According to TPSSh, a neutral As vacancy (V(As)) (next to 2 Al and 2 In) in AlGa2InAs4 (Pmm2) (32-atom cell) has a computed widest gap near the Fermi level of 0.470 eV and a computed gap between filled and empty levels of 0.000 eV. According to HSE06+D3(BJ), WSSe (Pnma) has a computed widest gap near the Fermi level of 1.541 eV and a computed gap between filled and empty levels of 1.541 eV. Experiment gives WSSe (P3m1) an optical gap of 1.84 eV (film, 1 layer, photoluminescence band centre). According to DD-r2SCANH, a neutral N vacancy (V(N)) (site 2 of 8) in In2Zn3Ge3N8 (Pm) (32-atom cell) (remark: doubtful) has a computed widest gap near the Fermi level of 0.736 eV, a net spin moment of the cell of 0.002 μB and a largest spin moment on one atom of 0.002 μB. According to DFT (PBEsol), a neutral Zr vacancy (V(Zr)) in ZrTl2S3 (P2_1/m) (24-atom cell) has a computed widest gap near the Fermi level of 0.351 eV and a computed gap between filled and empty levels of 0.351 eV.